First-principles data

According to GGA-PBEsol, GaMn$_{2}$C [C2/m] (remark: doubtful: it relaxed to a cell whose proportions differ from the given one's by over 8%) has an energy of formation of -0.2 eV/atom.
According to TM, copper indium disulfide [R3m] (remark: doubtful: it includes the strain energy of another functional's geometry) has an energy of formation of -0.4 eV/atom. Measurements on CuInS2 (I-42d) find a formation enthalpy of -221.7 kJ/mol.
According to GGA-PBEsol, In$_{4}$CuAu [P4/mmm] has an energy of formation of -0.1 eV/atom.
According to GGA-PBEsol, AlBa$_{2}$O$_{3}$Cl [P4/nmm] has an energy of formation of -2.8 eV/atom.
According to rSCAN, NbTaN [P31m] (remark: doubtful: it includes the strain energy of another functional's geometry) has an energy of formation of -1.1 eV/atom.
At the rev-vdW-DF2 level, tricopper nitride [Pm$\bar{3}$m] shows an energy of formation of 0.3 eV/atom. As measured, it has a formation enthalpy of 17.8 kcal/mol, or 0.193 eV/atom (298 K).
At the HSE level, Mg$_{3}$Ir$_{2}$ [P$\bar{3}$m1] shows an energy of formation of -0.2 eV/atom.
At the PET-MAD-S 1.6 (machine-learned potential) level, KRb3Cl4F4 [Amm2] shows an energy of formation of -2.0 eV/atom.
According to WC, ordered Mg$_{0.25}$Zn$_{1.75}$Ge [P$\bar{4}$3m] has an energy of formation of 0.1 eV/atom.
At the r2SCAN+SOC level, BiLi$_{3}$S$_{4}$ [I$\bar{4}$2m] shows an energy of formation of -0.8 eV/atom.
According to PET-OMat-S (machine-learned potential), Bi3Sb2Te [P-3m1] (remark: doubtful: it relaxed to a cell whose proportions differ from the given one's by over 8%) has an energy of formation of 0.0 eV/atom.
At the r²SCAN level, ordered CdSn$_{0.5}$Si$_{0.5}$Bi$_{2}$ [I$\bar{4}$2m] shows an energy of formation of 0.2 eV/atom.